{"compound": "Hf2ZnN", "space_group": "R-3m", "method": "hybrid DFT (HSE06)", "calculated electronic band gap [eV]": 0.00}
{"compound": "LaZnGa3", "space_group": "P21/m", "system": "(001) surface plane, film thickness 11.4 Å", "method": "hybrid DFT (HSE06)", "calculated electronic band gap [eV]": 0.00}
{"compound": "barium zinc oxysulfide (BaZnOS)", "space_group": "P3m1", "experiment": "BaZnOS (Cmcm): optical gap 3.9 eV (give or take 0.3, at an unstated temperature, by diffuse-reflectance spectroscopy)", "method": "hybrid DFT (HSE06)", "calculated electronic band gap [eV]": 3.54}
{"compound": "SrYPt2P2", "space_group": "P-3m1", "system": "(11-20) surface, 6.1 Å film", "method": "HISS", "calculated electronic band gap [eV]": 0.00}
{"compound": "LaRuIn", "space_group": "P-62m", "system": "(10-10) surface, 12.9 Å film", "method": "hybrid DFT (HSE06)", "calculated electronic band gap [eV]": 0.00}
{"compound": "Ta3Nb2Fe", "space_group": "Cmmm", "method": "PBEsol+DMFT", "calculated electronic band gap [eV]": 0.00}
{"compound": "ZrTiAu2In4", "space_group": "Cmmm", "method": "PBEsol+DMFT", "calculated electronic band gap [eV]": 0.00}
{"compound": "MgCd2HgSe4", "space_group": "I-42m", "method": "WC", "calculated electronic band gap [eV]": 0.55}